Calculated properties

formula & symmetry & case & measured & method & remark & result \\
\hline
Zn$_{2}$P$_{2}$Se$_{6}$ & R$\bar{3}$ & - & - & DFT (r2SCAN) & - & electron effective mass 0.20 m₀ \\
SnAs$_{4}$ & R$\bar{3}$m & - & - & rev-vdW-DF2 & - & ΔH$_{f}$ 0.07 eV/atom \\
K$_{16}$Si$_{7}$O$_{12}$ & P$\bar{4}$3n & - & - & DFT (r2SCAN) & - & V/N 19.6 Å³ per atom \\
TmPtOS$_{2}$Cl & P$\bar{3}$m1 & - & - & r2SCAN+rVV10 & 4f moments left out & magnetic moment per atom 0.00 μB per atom \\
LiAgBi & P6$_{3}$/mmc & - & - & DFT (r2SCAN) & - & ΔH$_{f}$ -0.18 eV/atom \\
SrCa$_{2}$(O$_{2}$)$_{3}$ & C2 & - & - & hybrid DFT (HSE06) & - & calculated direct gap E$_{g}$^dir 5.63 eV \\
HgIn$_{2}$Te$_{2}$Cl$_{4}$ & P2/m & - & - & optB86b-vdW & - & magnetic moment per atom 0.00 μB per atom \\
K2Sn2O3 & I213 & - & - & DFT (r2SCAN) & - & ΔH$_{f}$ -1.59 eV/atom \\
InGa$_{2}$AsP$_{2}$ & Imm2 & temperature: 300, carriers: holes, doping: 19 & - & DFT (r2SCAN) & - & deformation potential constant for holes 3.4 eV; electronic relative permittivity ε$_{el}$ provided to AMSET 10.2 \\
Li7Hg & Pm-3 & - & - & DFT-PBEsol & - & ΔH$_{f}$ -0.13 eV/atom \\
ordered Mg$_{0.75}$Zn$_{0.25}$ & P6$_{3}$/mmc & - & - & DFT (r2SCAN) & - & V/N 19.6 Å³ per atom \\
CsAl$_{2}$S$_{3}$Br & C2 & - & - & hybrid DFT (HSE06) & - & calculated VBM–CBM gap 4.82 eV \\
NaLiSnTeO6 & R3 & - & - & hybrid DFT (HSE06) & - & calculated direct gap E$_{g}$^dir 3.30 eV; calculated density 5.62 g cm⁻³; energy relative to the most stable decomposition products 69 meV atom⁻¹ \\
Ti2GeC MAX phase & P63/mmc & - & band gap 0 eV (a metal, no gap) & DFT (r2SCAN) & - & calculated VBM–CBM gap 0.00 eV \\
Pt$_{3}$Be & P4/mmm & - & - & DFT (r2SCAN) & - & ρ$_{ph}$(300 K) along the best-conducting direction (r2SCAN) 7.01 micro-ohm cm; maximum-to-minimum directional resistivity ratio from the r²SCAN functional 2.91; phonon-limited resistivity at 77 K from the Ziman formula (r2SCAN) 1.72 micro-ohm cm; temperature coefficient of the phonon-limited resistivity at 300 K 0.35 % per K; τ$_{Drude}$ (300 K, r2SCAN) 10.9 fs; Drude plasma frequency calculated with r2SCAN 7.09 eV \\
LaTiO$_{3}$F & Cmc2$_{1}$ & - & - & hybrid DFT (HSE06) & - & calculated direct gap E$_{g}$^dir 5.09 eV \\